Calculated properties

SO₂ (sulfur dioxide) (P4₃2₁2) | GGA-PBEsol (remark: doubtful) | cell volume per atom 19.9 Å³/atom; vs experiment: SO2 (Aea2): volume = 18.45 Å³/atom (143 K, diffraction)
HfZr₄CN₄ (R3m), ε_biax = +1.5% in the (0001) plane | GGA-PBE | out-of-plane strain ε⊥ for the (0001) orientation -1.083 %
Li₂TaNbO₆ (R-3) | GGA-PBEsol | elastic stiffness constant C13 104.9 GPa | elastic stiffness constant C33 285.3 GPa | elastic stiffness constant C44 111.3 GPa | Voigt-Reuss-Hill Poisson ratio ν_VRH 0.227 | isotropic aggregate VP 6.834 km/s | isotropic aggregate VS 4.062 km/s
Ta₂O₅ (tantalum pentoxide) (Pmmn), uniaxial strain ∥ [001]: -3% | GGA-PBE | conduction-band effective mass 0.38 m_e
ordered Cd₀.₅Zn₀.₅Se (P3m1), under an applied pressure of 4 GPa | PW91 | lowest zone-center optical phonon frequency (negative if imaginary) 31.46 cm⁻¹
SnWO5 (I4mm) | r²SCAN | cell volume per atom 18.6 Å³/atom
Gd₃Zn₄Ge₄ (Immm) | PBE+U | magnetic moment 2.00 Bohr magnetons per atom
YMn₃Ta₃Ge₆ (P6mm) | PET-OMat-S (machine-learned potential) | arithmetic mean of the Voigt and Reuss shear moduli 79.71 GPa | E_VRH 197.2 GPa | elastic stiffness constant C11 218.5 GPa | elastic stiffness constant C12 57.16 GPa | elastic stiffness constant C13 78.18 GPa | elastic stiffness constant C33 272.9 GPa
NaBe₂Ge₂ (P4/nmm) | SCAN (remark: doubtful) | density of states N(E) averaged over approximately EF ± 0.2 eV 0.241 states/eV per atom
Cd₄SbB₃O₁₀ (Cm) | PBE+D3 | cell volume per atom 12.6 Å³/atom
NiAgCu₂ (P2), ε_biax = +1.5% in the (001) plane | GGA-PBEsol | density of states N(E) averaged over approximately EF ± 0.2 eV 0.530 states/eV per atom | strain energy 5.111 meV per atom | average in-plane stress (σxx + σyy)/2 (tensile > 0) 4.194 GPa
In7GaP4As4 (Pmm2) | PET-OMAD-S (machine-learned potential) | enthalpy of formation -0.21 eV atom⁻¹
Mg₂SnTiO₆ (P4mm) | SevenNet-l3i5 (machine-learned potential) | cell volume per atom 13.6 Å³/atom
ZnSiN₂ (zinc silicon nitride) (R3m) | PBE+D3 | calculated lowest direct band-gap energy E_dir 0.737 eV
Hf₂CoNi₃Si₄ (C222) | GGA-PBEsol | cell volume per atom 13.3 Å³/atom
TaMoSe4 (P-6m2) | rev-vdW-DF2 | lattice parameter a 3.377 Å | unit cell dimension c 12.93 Å | density 7.705 g/cm³ | mean NN distance 2.573 Å | distance from selenium to the closest atom in its first coordination shell 2.555 Å | longest center-to-vertex distance in the Se coordination polyhedron 2.592 Å